Computed values

## Al2Te3 in I4_1md
DFT-PBEsol results
remark: without LO-TO splitting
top optical phonon: 389 cm-1

## Fe2Co3Ge in P-3m1, -1% uniaxial strain along [0001]
MACE-MPA-0 (machine-learned potential) results
remark: without LO-TO splitting
top optical phonon: 264 cm-1

## NaSbSe2 in R-3m, fixed NaGdSe2 cell
MACE-MPA-0 (machine-learned potential) results
remark: without LO-TO splitting
top optical phonon: 192 cm-1

## TiPd4 in I4/m
EAM (force field) results
remark: without LO-TO splitting
top optical phonon: 245 cm-1

## SrCaAsCl in R3m
DFT-PBEsol results
remark: without LO-TO splitting
top optical phonon: 207 cm-1

## CdHg4Zn3Te8 in R3m
DFT (r2SCAN) results
remark: without LO-TO splitting
top optical phonon: 188 cm-1

## Sr2PtAl in R3m, -1% axial strain in the [11-20] direction
DFT-PBEsol results
remark: without LO-TO splitting
top optical phonon: 307 cm-1

## In3Al2P2As3 in Imm2, +3% [100]/[001] shear strain
hybrid DFT (HSE06) results
remark: without LO-TO splitting
top optical phonon: 404 cm-1

## Hg2Te2Se3S in Cm, +1.5% biaxial strain in (001), no Poisson relaxation
PET-OMat-S+D3(BJ) (machine-learned potential) results
remark: without LO-TO splitting
top optical phonon: 281 cm-1

## Sc3SeTe2 in Immm
DFT (r2SCAN) results
remark: without LO-TO splitting
top optical phonon: 266 cm-1

## CsAcSeTe in R3m, -0.8% axial strain in the [0001] direction
hybrid DFT (HSE06) results
remark: without LO-TO splitting
top optical phonon: 130 cm-1

## Ta6NiPt3 in Amm2, +1.5% biaxial strain in (100), no Poisson relaxation
PET-OMat-S (machine-learned potential) results
remark: without LO-TO splitting
top optical phonon: 169 cm-1

## Ti6Al2O in Fm-3m
DFT-PBEsol results
remark: without LO-TO splitting
top optical phonon: 502 cm-1

## InGa2Al3N6 in P3m1
DFT (r2SCAN) results
remark: without LO-TO splitting
top optical phonon: 838 cm-1

## L12 TiPd3
hybrid DFT (HSE06) results
remark: without LO-TO splitting
top optical phonon: 219 cm-1

## OsGaIn in I4mm
DFT-PBEsol results
remark: without LO-TO splitting
top optical phonon: 229 cm-1

## In3GaPAs3 in Amm2
DFT (r2SCAN) results
remark: without LO-TO splitting
top optical phonon: 299 cm-1

## Cd4SSe3 in Pm, under biaxial strain of -1.6% in the (001) plane
DFT-PBEsol results
remark: without LO-TO splitting
top optical phonon: 270 cm-1

## ZrAgCu4 in F-43m
hybrid DFT (HSE06) results
remark: without LO-TO splitting
top optical phonon: 309 cm-1

## Ba4Zn in I4/m
DFT-PBEsol results
remark: without LO-TO splitting
top optical phonon: 100 cm-1

## reidite (ZrSiO4) in I41/a, +1.6% biaxial strain in the (001) plane
DFT (r2SCAN) results
remark: without LO-TO splitting
top optical phonon: 860 cm-1
experimental value: unstrained ZrSiO4 (I41/a): highest zone-centre phonon 887 cm⁻¹ (298 K, Raman)

## Na3HF2 in P-3m1
hybrid DFT (HSE06) results
remark: without LO-TO splitting
top optical phonon: 897 cm-1

## Ba2IrZnN in P4/mmm, +1% axial strain in the [110] direction
hybrid DFT (HSE06) results
remark: without LO-TO splitting
top optical phonon: 795 cm-1

## HfZrCoNi in Amm2, under biaxial strain of +2% in the (001) plane
DFT (r2SCAN) results
remark: without LO-TO splitting
top optical phonon: 213 cm-1